When As-site Si in AsGa$_{2}$InP$_{2}$ (Imm2, no. 44) (on 1 of 5 sublattice sites) is calculated with GGA-PBEsol, the ΔE$_{sub}$ is 1.36 eV.

When the (10-10) surface of w-BN (P63mc) (6.6 Å film) is calculated with DFT-LDA, the EA is 1.76 eV. In the lab, BN (cubic, F-43m) shows an electron affinity of -0.3 eV.

When ordered In$_{0.6}$Ga$_{0.4}$As$_{0.2}$Sb$_{0.8}$(11$\bar{2}$0) (R3m, no. 160) (4.5 Å thick film) is calculated with GGA-PBE, the γ$_{surf}$ is 0.30 J m⁻².

When Sb$_{2}$Se$_{2}$Te (R$\bar{3}$m, no. 166) is calculated with HSEsol, the computed bandgap energy is 0.36 eV.

We ran HSE on a sheet of Bi4S3Te3 (C2/m) (1 layer) and found that its EA is 4.86 eV.

When the barium strontium bismuth chloride BaSrBiCl (P4/mmm, no. 123) is calculated with GGA-PBEsol, the lattice parameter along the a axis is 4.667 Å, the lattice constant c is 6.723 Å, the density is 5.323 g/cc, the average nearest-neighbor distance is 3.300 Å and the closest atom–atom distance is 3.300 Å.

When zinc-blende aluminium arsenide(110) (F$\bar{4}$3m, no. 216) (10.1 Å thick film) is calculated with r²SCAN, the average nearest-neighbor distance is 2.437 Å, the extent of the slab's atomic coordinates along the surface normal is 8.443 Å and the closest atom–atom distance is 2.415 Å.

When MoReS3Se (P3m1) is calculated with r2SCAN+D3(BJ)-ATM+SOC (remark: doubtful: the cell's symmetry or starting geometry may have kept it from a lower structure), the electronic density of states near the Fermi level (within about 0.4 eV) is 0.361 states/eV per atom.

We ran rev-vdW-DF2 on MnPSe$_{3}$ (manganese selenophosphate) (C2/m, no. 12) and found that its electronic density of states near the Fermi level (within about 0.2 eV) is 0.404 states/eV per atom, its spin polarisation near the Fermi level is 51.42 % and its maximum local spin moment is 4.015 Bohr magnetons. Measurements on MnPSe3 (layered rhombohedral, R-3) find an ordered moment of 4.666 μB (powder, for Mn, 15 K, neutron magnetic PDF).

When a (11$\bar{2}$0)-cut slab of ordered Cd$_{0.5}$Hg$_{0.5}$S (~8 Å thick, outermost S replaced by Se) is calculated with HSE, the EA is 4.09 eV.

We ran r²SCAN on a neutral native Ni interstitial in nickel boride Ni$_{23}$B$_{6}$ (Fm$\bar{3}$m, no. 225) (supercell of 29 atoms) (remark: doubtful) and found that its electronic density of states near the Fermi level (within about 0.4 eV) is 0.902 states/eV per atom and its spin polarisation near the Fermi level is -37.52 %.

We ran GGA-PBEsol on the rubidium tin oxide Rb$_{2}$Sn$_{2}$O$_{3}$ (R$\bar{3}$m, no. 166) and found that its computed maximum bandgap in the neighbourhood of the Fermi energy is 1.125 eV and its computed gap between the highest occupied and lowest unoccupied levels is 1.125 eV.